{"formula": "MgZnO2", "sg": "P3m1, trigonal", "xc": "rigid-ion Morse (force field)", "elastic stiffness coefficient c44 [GPa]": 40.83, "Poisson's ratio νH in the Hill approximation": 0.382, "polycrystalline longitudinal sound velocity [km s⁻¹]": 6.484, "vt (polycrystal) [km s⁻¹]": 2.837, "θD^el [K]": 418.5}
{"formula": "LiZn2InSe4", "sg": "I-42m", "xc": "PET-OMAD-S (machine-learned potential)", "elastic stiffness coefficient c44 [GPa]": 26.68, "Poisson's ratio νH in the Hill approximation": 0.310, "polycrystalline longitudinal sound velocity [km s⁻¹]": 3.853, "vt (polycrystal) [km s⁻¹]": 2.020, "θD^el [K]": 233.6}
{"formula": "In2Al5P2As5", "sg": "R3m", "xc": "PET-MAD-S 1.6 (machine-learned potential)", "elastic stiffness coefficient c44 [GPa]": 32.32, "Poisson's ratio νH in the Hill approximation": 0.269, "Vickers hardness (empirical model) [GPa]": 5.520, "polycrystalline longitudinal sound velocity [km s⁻¹]": 5.369, "vt (polycrystal) [km s⁻¹]": 3.019, "θD^el [K]": 348.2}
{"formula": "fcc Pt", "xc": "revPBE", "elastic stiffness coefficient c44 [GPa]": 55.52, "Poisson's ratio νH in the Hill approximation": 0.403, "polycrystalline longitudinal sound velocity [km s⁻¹]": 3.842, "vt (polycrystal) [km s⁻¹]": 1.547, "θD^el [K]": 207.9, "experimental value": "C44 = 76 GPa (fcc), Poisson's ratio = 0.377 (cast), longitudinal speed of sound = 4.08 km/s (polycrystal), transverse speed of sound = 1730 m/s (293 K), Debye temperature = 225 K"}
{"formula": "NiAg", "sg": "P4/mmm", "xc": "EAM (force field)", "elastic stiffness coefficient c44 [GPa]": 58.60, "Poisson's ratio νH in the Hill approximation": 0.366, "polycrystalline longitudinal sound velocity [km s⁻¹]": 4.316, "vt (polycrystal) [km s⁻¹]": 1.987, "θD^el [K]": 273.0}
{"formula": "TiRuCN", "sg": "R3m, rhombohedral", "xc": "PET-OMAD-S (machine-learned potential)", "elastic stiffness coefficient c44 [GPa]": 33.40, "Poisson's ratio νH in the Hill approximation": 0.362, "polycrystalline longitudinal sound velocity [km s⁻¹]": 6.997, "vt (polycrystal) [km s⁻¹]": 3.249, "θD^el [K]": 509.2}
{"formula": "NaCl-type InSb", "xc": "DFT-LDA", "elastic stiffness coefficient c44 [GPa]": 8.15}
{"formula": "FeGa2S4", "sg": "P-42m, tetragonal", "xc": "PET-OMat-S (machine-learned potential)", "remark": "not the ground state", "elastic stiffness coefficient c44 [GPa]": 33.59}
{"formula": "Ta3Mo3Si2C4", "sg": "P3m1", "xc": "PET-OMat-S (machine-learned potential)", "elastic stiffness coefficient c44 [GPa]": 173.9}
{"formula": "fcc Cu", "xc": "SCAN", "elastic stiffness coefficient c44 [GPa]": 88.08, "Poisson's ratio νH in the Hill approximation": 0.334, "polycrystalline longitudinal sound velocity [km s⁻¹]": 5.194, "vt (polycrystal) [km s⁻¹]": 2.593, "θD^el [K]": 386.3, "experimental value": "C44 = 75.8 GPa (fcc, single crystal, listed beside 0 K calculations), Poisson's ratio = 0.35 (fcc, 293 K), longitudinal speed of sound = 4.76 km/s (polycrystal, 295 K), transverse speed of sound = 2270 m/s (298 K, rolled), Debye temperature = 315 K (fcc, 298 K)"}
{"formula": "Pb2TiSnO6", "sg": "P4/mmm, tetragonal", "xc": "SevenNet-l3i5+D3(BJ) (machine-learned potential)", "elastic stiffness coefficient c44 [GPa]": 79.31, "Poisson's ratio νH in the Hill approximation": 0.274, "polycrystalline longitudinal sound velocity [km s⁻¹]": 5.634, "vt (polycrystal) [km s⁻¹]": 3.142, "θD^el [K]": 442.6}
{"formula": "Hg2SSe", "sg": "R3m, rhombohedral", "xc": "CHGNet 0.3.0+D3(BJ) (machine-learned potential)", "elastic stiffness coefficient c44 [GPa]": 7.13, "Poisson's ratio νH in the Hill approximation": 0.418, "polycrystalline longitudinal sound velocity [km s⁻¹]": 2.899, "vt (polycrystal) [km s⁻¹]": 1.087, "θD^el [K]": 121.7}
{"formula": "lonsdaleite Ge", "xc": "GFN1-xTB (tight binding)", "elastic stiffness coefficient c44 [GPa]": 27.37}
{"formula": "Hg2ZnSTe2", "sg": "P3m1, trigonal", "xc": "r2SCAN+D3(BJ)", "elastic stiffness coefficient c44 [GPa]": 13.48, "Poisson's ratio νH in the Hill approximation": 0.381, "polycrystalline longitudinal sound velocity [km s⁻¹]": 3.002, "vt (polycrystal) [km s⁻¹]": 1.317, "θD^el [K]": 143.4}
{"formula": "NbAs", "sg": "I4_1md, tetragonal", "case": "keeping the NbP lattice", "xc": "CHGNet 0.3.0 (machine-learned potential)", "elastic stiffness coefficient c44 [GPa]": 51.39, "Poisson's ratio νH in the Hill approximation": 0.421, "polycrystalline longitudinal sound velocity [km s⁻¹]": 6.387, "vt (polycrystal) [km s⁻¹]": 2.359, "θD^el [K]": 315.3, "experimental value": "unstrained NbAs (Weyl semimetal phase, I41md): Debye temperature = 450 K (single crystal, calorimetric, thermal relaxation calorimetry)"}
{"formula": "Ta3Cr3C4", "sg": "P3m1, trigonal", "xc": "MACE-MPA-0 (machine-learned potential)", "elastic stiffness coefficient c44 [GPa]": 86.09}
{"formula": "trigonal Te", "sg": "P3121", "xc": "RPBE+D3", "elastic stiffness coefficient c44 [GPa]": 31.85, "Poisson's ratio νH in the Hill approximation": 0.205, "polycrystalline longitudinal sound velocity [km s⁻¹]": 2.684, "vt (polycrystal) [km s⁻¹]": 1.636, "θD^el [K]": 166.3, "experimental value": "C44 = 31.2 GPa (trigonal, single crystal), Poisson's ratio = 0.33 (hexagonal), longitudinal speed of sound = 2610 m/s (hexagonal, 293 K), transverse speed of sound = 1.41 km/s (polycrystal, 98% dense, ultrasonic pulse-echo), Debye temperature = 153 K (trigonal)"}
{"formula": "HfV2WN2", "sg": "P4mm, tetragonal", "xc": "PET-OMat-S (machine-learned potential)", "elastic stiffness coefficient c44 [GPa]": 101.5, "Poisson's ratio νH in the Hill approximation": 0.293, "polycrystalline longitudinal sound velocity [km s⁻¹]": 5.973, "vt (polycrystal) [km s⁻¹]": 3.231, "θD^el [K]": 470.4}
{"formula": "CuAu-type InGaP2", "xc": "GFN1-xTB (tight binding)", "elastic stiffness coefficient c44 [GPa]": 42.33, "Poisson's ratio νH in the Hill approximation": 0.302, "Vickers hardness (empirical model) [GPa]": 4.974, "polycrystalline longitudinal sound velocity [km s⁻¹]": 5.226, "vt (polycrystal) [km s⁻¹]": 2.783, "θD^el [K]": 320.7}
{"formula": "ZnSiN2", "sg": "P3m1, trigonal", "xc": "PET-OMat-S (machine-learned potential)", "elastic stiffness coefficient c44 [GPa]": 72.78, "Poisson's ratio νH in the Hill approximation": 0.267, "polycrystalline longitudinal sound velocity [km s⁻¹]": 7.744, "vt (polycrystal) [km s⁻¹]": 4.367, "θD^el [K]": 654.7}
{"formula": "In4Te2SeS", "sg": "P3m1, trigonal", "case": "P3m1 ordered phase, 12% dissimilar pairs", "xc": "PET-OMAD-S+D3(BJ) (machine-learned potential)", "elastic stiffness coefficient c44 [GPa]": 10.48, "highest phonon frequency at q = 0 for the cell used in the calculation [cm-1]": 240.3, "relative energy vs. the P3m1 ordering with 25% heteroatomic pairs [meV/atom]": -0.383}
{"formula": "LiMg2", "sg": "P-3m1, trigonal", "xc": "MEAM (force field)", "elastic stiffness coefficient c44 [GPa]": 6.77}
{"formula": "ReMoO6", "sg": "P6/mmm, hexagonal", "xc": "PET-OMAD-S (machine-learned potential)", "elastic stiffness coefficient c44 [GPa]": 55.64, "Poisson's ratio νH in the Hill approximation": 0.245, "polycrystalline longitudinal sound velocity [km s⁻¹]": 7.767, "vt (polycrystal) [km s⁻¹]": 4.511, "θD^el [K]": 608.5}
{"formula": "GeSi3", "sg": "P-4m2, tetragonal", "xc": "PET-OMAD-S (machine-learned potential)", "elastic stiffness coefficient c44 [GPa]": 59.64}
{"formula": "Zn6S3Se2Te", "sg": "P3m1, trigonal", "xc": "MACE-MPA-0 (machine-learned potential)", "elastic stiffness coefficient c44 [GPa]": 21.25, "Poisson's ratio νH in the Hill approximation": 0.307, "polycrystalline longitudinal sound velocity [km s⁻¹]": 4.388, "vt (polycrystal) [km s⁻¹]": 2.316, "θD^el [K]": 271.8}
{"formula": "MgCo4O5", "sg": "I-4, tetragonal", "xc": "MACE-MPA-0 (machine-learned potential)", "elastic stiffness coefficient c44 [GPa]": 82.48}
{"formula": "CuAu-ordered InGaSb2", "xc": "DFT (PBE)", "remark": "doubtful", "elastic stiffness coefficient c44 [GPa]": 28.78, "Poisson's ratio νH in the Hill approximation": 0.274, "Vickers hardness (empirical model) [GPa]": 3.238, "polycrystalline longitudinal sound velocity [km s⁻¹]": 3.586, "vt (polycrystal) [km s⁻¹]": 2.002, "θD^el [K]": 206.4}
{"formula": "NaHgP", "sg": "P4/nmm, tetragonal", "xc": "MACE-MPA-0 (machine-learned potential)", "elastic stiffness coefficient c44 [GPa]": 10.51, "Poisson's ratio νH in the Hill approximation": 0.438, "polycrystalline longitudinal sound velocity [km s⁻¹]": 2.798, "vt (polycrystal) [km s⁻¹]": 0.928, "θD^el [K]": 109.4}
{"formula": "Au2CuIn3", "sg": "P-3m1", "xc": "SevenNet-l3i5 (machine-learned potential)", "elastic stiffness coefficient c44 [GPa]": 15.21, "Poisson's ratio νH in the Hill approximation": 0.419, "polycrystalline longitudinal sound velocity [km s⁻¹]": 2.865, "vt (polycrystal) [km s⁻¹]": 1.068, "θD^el [K]": 128.8}
{"formula": "Nb2CSb MAX phase", "sg": "P63/mmc", "xc": "MACE-MPA-0 (machine-learned potential)", "elastic stiffness coefficient c44 [GPa]": 90.28, "Poisson's ratio νH in the Hill approximation": 0.323, "polycrystalline longitudinal sound velocity [km s⁻¹]": 6.027, "vt (polycrystal) [km s⁻¹]": 3.080, "θD^el [K]": 406.8}
{"formula": "La2CoNiSe6", "sg": "R-3", "xc": "MACE-MPA-0 (machine-learned potential)", "elastic stiffness coefficient c44 [GPa]": 17.58}
{"formula": "Fe2Co4InSb", "sg": "R-3m, rhombohedral", "xc": "MACE-MPA-0 (machine-learned potential)", "elastic stiffness coefficient c44 [GPa]": 49.52}